We ran GW (G0W0 from PBE) on cubic BaZrO3 [Pm-3m] and found that its calculated Eg is 4.60 eV. Experimentally, it has a band gap of 5.3 eV (cubic perovskite).

When HfSnS4 [Cmmm] (-0.8% biaxial strain in the (001) plane) is calculated with PBE, the calculated Eg is 0.00 eV.

When MoSSe [P-6m2] is calculated with HSE06@PBE, the calculated Eg is 1.19 eV. Measurements on MoSSe (Janus 1H monolayer, P3m1) find an optical gap of 1.75 eV (monolayer, 77 K, photoluminescence).

When Mg2ZrTiO6 [P4/mmm] is calculated with LDA (VWN), the calculated Eg is 1.04 eV.

We ran rev-vdW-DF2 on TiMoSeTe3 [P3m1] (-1.5% uniaxial strain along [11-20]) and found that its calculated Eg is 0.00 eV.

When Sn2Ge5Si [I-42m] (-1% biaxial strain in the (001) plane) is calculated with PBEsol, the calculated Eg is 0.00 eV.

When Cr4NbN5 [Immm] is calculated with PBE, the calculated Eg is 0.00 eV.

We ran LDA on GaGeSiO6 [P2] (+0.75% biaxial strain in the (010) plane) and found that its calculated Eg is 0.00 eV.

We ran GW (G0W0 from PBE) on Zn2SiO4 [I4/mmm] and found that its calculated Eg is 2.79 eV. In the lab, Zn2SiO4 (willemite, R-3) shows a band gap of 5.4 eV.

When a sheet of HfZrSe4 (+3% uniaxial strain along a shortest lattice vector, other dimensions held) is calculated with HSE06, the calculated Eg is 1.10 eV.

When In2AsSb [P-4m2] (-0.75% biaxial strain in the (100) plane) is calculated with PBE, the calculated Eg is 0.00 eV. When InAs0.50Sb0.50 (alloy, zinc blende, F-43m) is measured, the band gap is 0.11 eV (film, 5 K, magneto-infrared transmission).

We ran HSE06@PBE on β-Ca3Al2N4 (-2% uniaxial strain along [001]) and found that its calculated Eg is 3.90 eV.